First-principles data

| formula | symmetry | case | measured | method | remark | result |
|---|---|---|---|---|---|---|
| Sb2 Sn1 Te4 | R-3m | - | - | HSE | - | computed E$_{gap}$ 0.3 eV |
| Cl1 H1 Lu1 | P4/nmm | - | - | r2SCAN+rVV10 | - | density 7.45 g/cm3; E$_{hull}$ (compound itself excluded from the hull) 279 meV per atom; cohesive energy 4.08 eV/atom; N(E$_F$) 0.49 per eV per atom |
| Ge1 In1 Li1 Te4 | I-4 | - | - | an optimally tuned hybrid (PBE-based, with a spin-orbit correction) | - | computed difference between the minimum direct gap and the fundamental gap with the optimally tuned hybrid functional 0.42 eV |
| Ba1 Ca1 O6 Zr2 | Imm2 | - | - | r²SCAN | - | computed direct gap E$_g$^dir 4.30 eV |
| KPt7(CN)15 | C2 | - | - | r²SCAN | - | density 4.28 g/cm3; E$_{hull}$ (compound itself excluded from the hull) 188 meV per atom; cohesive energy 5.82 eV/atom |
| Cu1 Rb1 S4 Sm2 | Cmcm | - | - | r²SCAN | 4f moments left out | magnetization M 0.0 μ_B/atom |
| Be2 Co1 Pt1 | Fm-3m | - | - | r²SCAN | - | ΔE$_f$ -0.6 eV/atom |
| Br1 Cu1 Se1 Zn1 | P3m1 | - | - | r²SCAN | - | magnetization M 0.0 μ_B/atom |
| Al1 Th2 | I4/mcm | - | - | r2SCAN+rVV10 | - | volume per atom 28 A^3/atom |
| Ca2 Cu3 Ga1 | Cm | - | - | r²SCAN | - | density 5.00 g/cm3; E$_{hull}$ (compound itself excluded from the hull) 47 meV per atom; cohesive energy 3.33 eV/atom; N(E$_F$) 0.55 per eV per atom |
| Na2 Ni1 P2 | Cmcm | - | - | r2SCAN with independent particles and r2SCAN's gap, at long wavelengths | - | independent-particle birefringence Δn in the long-wavelength limit 1.853; n(0) (IPA) 3.96 |
| SrMg2Pt3 | P6/mmm | - | - | GGA-PBEsol | - | computed E$_{gap}$ 0.0 eV |
| Bi1 Cl1 S1 | Pnma | - | band gap = 1.9 eV (powder) | optB86b-vdW | - | computed E$_{gap}$ 1.9 eV |
| LiTiNbN3 | Imm2 | - | - | a learned potential, on a structure that the potential relaxed and DFT didn't | - | MLIP-relaxed volume (no DFT relaxation) 9.54 A^3/atom; formation energy from a machine-learning potential on its own relaxed structure without DFT relaxation -1.301 eV/atom; energy relative to competing phases from a machine-learning potential, on a geometry optimized with the potential but not with DFT 6 meV per atom |
| Ce1 Cl2 F6 | I-42m | - | - | HSE | - | computed direct gap E$_g$^dir 1.82 eV |
| Ni1 Si3 Tb1 | Cmmm | - | - | r²SCAN | 4f moments left out | magnetization M 0.0 μ_B/atom |
| Fe1 La2 O6 Rh1 | R-3 | - | - | r2SCAN+U | - | volume per atom 12 A^3/atom |
| Si1 Te3 Y1 | R-3 | - | - | optB86b-vdW | - | ΔE$_f$ -0.8 eV/atom |
| Cd1 In1 Li1 Se3 | Cm | - | - | G0W0 with spin-orbit coupling | - | computed E$_{gap}$ 2.4 eV |
| C8 La1 Th3 | C2 | - | - | r2SCAN+rVV10, from the Fermi surface | - | mean free-carrier plasma frequency ω$_{pl}$ 4.73 eV |
| 3R-ZrCl$_2$ | R3m | - | - | r2SCAN+rVV10 | - | electron effective mass in the lightest direction 0.827 m0; heaviest principal electron mass 0.93 m0; m*$_{DOS}$,e 2.743 m0; energy of the next band above the CBM at the same k-point, relative to the CBM 1.05 eV; lowest hole effective mass in any crystal direction 0.468 m0; hole density-of-states effective mass 3.316 m0 |
| Cr6 Ir1 Si1 | Pm-3 | - | - | r²SCAN | - | largest local moment 2.19 μB; μ_0M_s 0.00 T; spin polarization ratio at the Fermi energy (absolute value) 0.0 %; ferromagnetic stabilization energy relative to the lowest competing magnetic order -83 meV per magnetic atom |
| Cl4 Cs2 S1 Zr1 | P4/mmm | - | - | r2SCAN, of the electrons alone, at long wavelengths | - | real part of the refractive index 1.796; Δn 0.436 |
| ordered Ga$_{0.5}$Al$_{0.5}$Cl$_2$ | I4$_1$/a | compare: mixture | - | GGA-PBEsol | - | PBEsol equilibrium volume 25.66 A^3/atom; energy of formation ΔE$_f$ (GGA-PBEsol) -1.287 eV/atom |